Simulation summary

Crystal	Space group	Theory	Remark	Highest phonon wavenumber at q = 0 (without LO–TO splitting) [cm⁻¹]	observed
LiOH	P4/nmm	r2SCAN+D3(BJ)	without LO-TO splitting	3856	highest zone-centre phonon = 3678 cm⁻¹ (powder, infrared absorption)
B2 CoAl	Pm-3m	SevenNet-0 (machine-learned potential)	without LO-TO splitting	247	-
TiGe	P63/mmc	DFT (PBE)	without LO-TO splitting	305	-
NbMo	Pm-3m	DFT (PBEsol)	without LO-TO splitting	259	-